formula & symmetry & case & functional & theoretical band gap [eV] & experimental value \\
\hline
La$_{2}$O$_{2}$Te & I4/mmm, No. 139 & - & HSE06 & 2.78 & - \\
CuMg$_{7}$Sc$_{16}$O$_{32}$ & P$\bar{4}$3m, No. 215 & - & r2SCAN0 & 4.74 & - \\
Mg$_{2}$In$_{2}$Se$_{4}$S & P$\bar{3}$m1, No. 164 & - & r2SCAN+rVV10 & 1.24 & - \\
GeSi$_{2}$Se$_{6}$ & Ibam, No. 72 & - & HSE06 & 2.27 & - \\
Cd$_{3}$In$_{2}$Te$_{6}$ & C2, No. 5 & - & HSE06 & 1.47 & Cd3In2Te6 (phase not stated): band gap = 1.16 eV (single crystal) \\
IrZn$_{15}$Sn$_{16}$Sb$_{32}$ & P$\bar{4}$, No. 81 & - & HSEsol & 0.00 & - \\
Zn2Te3O8 & C2/c & - & G0W0 with spin-orbit coupling & 5.43 & band gap = 3.75 eV (single crystal, optical absorption) \\
Ag$_{2}$BeGeS$_{4}$ & I$\bar{4}$, No. 82 & start: HSE06 & GW (G₀W₀@HSE06) & 3.07 & - \\
kesterite Cu2ZnSiS4 & I-4 & - & HSE06 & 2.99 & Cu2ZnSiS4 (orthorhombic, wurtzite-derived, Pmn21): band gap = 2.94 eV \\
Zn$_{15}$TlSi$_{16}$As$_{16}$P$_{16}$ & C2, No. 5 & - & r2SCANh & 0.00 & - \\
AgCd$_{2}$InS$_{4}$ & Cm, No. 8 & - & an optimally tuned hybrid with spin-orbit coupling & 1.63 & - \\
ordered HgSn$_{0.5}$Si$_{0.5}$P$_{2}$ & I$\bar{4}$, No. 82 & - & HSE06 & 1.20 & - \\
LiLaSe₂ & P2₁/c & - & HSE06 & 2.21 & - \\
KAs$_{4}$O$_{6}$(N$_{3}$) & P6/mmm, No. 191 & - & HSE06 & 4.03 & - \\
NiTa$_{2}$O$_{6}$ & P4$_{2}$/mnm, No. 136 & - & HSE06 & 4.43 & - \\
LaNiO3 & R-3c & - & PBEsol & 0.00 & band gap = 0 eV (a metal, no gap) \\